Simulation summary

Within DFT-PBEsol, orthorhombic PbSr₂ (Pnma, No. 62) (remark: without LO-TO splitting) is found to have a highest Γ-point phonon frequency of 132 1/cm.
When CdSe (P63mc) is measured, a = 6.05 Å and the density is 5.68 g/cm³ (hexagonal, single crystal, 293 K). wurtzite cadmium selenide (P6₃mc, No. 186) was studied in DFT-PBEsol, where its a equals 4.308 Å, its unit-cell parameter c equals 7.031 Å, its ρ equals 5.625 g/cm3 and its mean NN distance equals 2.636 Å.
Within PBE+D3(BJ), tetragonal AsB₂N (P4̄m2, No. 115) is found to have a volume per atom of 9 Å^3/atom.
As measured, unstrained ZnSe (F-43m) has a longitudinal speed of sound of 4.27 km/s (298 K), a transverse speed of sound of 2.46 km/s and a Debye temperature of 276 K (calorimetric, T→0 limit from published cryogenic heat capacities). Within DFT-PBEsol, zinc selenide ((001) biaxial strain, ε = +2%) is found to have a longitudinal sound velocity vl (polycrystalline) of 4.329 km s⁻¹, a S-wave velocity of the polycrystalline material of 2.319 km s⁻¹ and a Debye temperature ΘD from the average sound velocity of 272.5 K.